Computed values

## Cs2AgInCl6 double perovskite [Fm-3m], (210) surface
DFT (r2SCAN) results
remark: perhaps lowered by a distortion
surface energy: 0.27 J/m2

## Ca3ZnSi2 [#62]
DFT (r2SCAN) results
ratio of the second-greatest to the greatest of the three principal plasma energies: 0.26
share of sunlight that a flat surface absorbs: 54 %
transmittance of daylight through a film 10 nm thick: 26 %
plasmonic quality −ε1/ε2 at 633 nm: 0.00
reflectance at 633 nm: 47 %
contrast of the reflectance between polarisations at 633 nm: 3 points

## Y-123 (yttrium barium copper oxide)
r2SCAN+rVV10 results
volume: 13.1 Å³/atom
experimental value: volume = 13.28 Å³/atom (diffraction)

## YRe2SiC [Pnma]
DFT (r2SCAN) results
energy of formation: -0.57 eV/atom

## RaTa8O14 [#55], temperature: 600, bands: hse06, carriers: holes, doping: 19
strained cells' stresses (r2SCAN) results
longitudinal modulus, as AMSET was given it: 372 GPa

## KPd2Se3 [#166]
DFT (r2SCAN) results
net moment: 0.00 μB/atom

## Ti2Ge3Si [#51]
DFT (r2SCAN) results
volume: 15.6 Å³/atom

## Ag2CrO2 [#164]
DFT (r2SCAN) results
density: 7.64 g/cm³
energy above competing phases: 8 meV/atom
cohesive energy: 4.31 eV/atom
states at Fermi level: 0.34 per eV per atom

## Sc2TaCo3 [P-3m1]
r2SCAN+rVV10 results
shear modulus: 83 GPa
Young's modulus: 210 GPa

## PbB4O7 [Pmn21]
r2SCAN+rVV10 results
volume: 8.5 Å³/atom
experimental value: volume = 8.58 Å³/atom (293 K, diffraction)

## Sr2LaNbO6 [#14]
DFT (r2SCAN) results
bulk modulus: 132 GPa

## ZnCN2 (zinc cyanamide) [#122]
MPB, on r2SCAN with the gap of HSE06 results
least pitch of two waveguides at 1310 nm: 2005 nm

## Zr3Zn3N [Fd-3m]
DFT (r2SCAN) results
bulk modulus: 139 GPa

## LiZn2InTe4 [#121]
HSE06+D3 results
volume: 29.0 Å³/atom

## ThSn2 [#63], (131) facet
r2SCAN+rVV10 results
work function: 3.89 eV

## FeCoSn2 [#10], (001) facet
DFT-PBEsol results
surface energy: 1.34 J/m2